Ti3Ir in Fm-3m, No. 225; HSE06; longitudinal speed of sound in a polycrystal: 5.191 km/s; transverse speed of sound in a polycrystal: 2.147 km/s; elastic Debye temperature: 291.8 K; vs measured: Ti3Ir (Pm-3n): Debye temperature = 238 K (calorimetric, specific heat)
Lu2ScSn3O6 in C2/m, No. 12; PBEsol; longitudinal speed of sound in a polycrystal: 5.013 km/s; transverse speed of sound in a polycrystal: 2.623 km/s; elastic Debye temperature: 348.2 K
TaV3Sn4 in Amm2, No. 38; PBEsol; longitudinal speed of sound in a polycrystal: 4.615 km/s; transverse speed of sound in a polycrystal: 2.484 km/s; elastic Debye temperature: 306.5 K
V6Mo3Mn2Cr in Cmmm, No. 65; r²SCAN; longitudinal speed of sound in a polycrystal: 6.563 km/s; transverse speed of sound in a polycrystal: 3.122 km/s; elastic Debye temperature: 443.5 K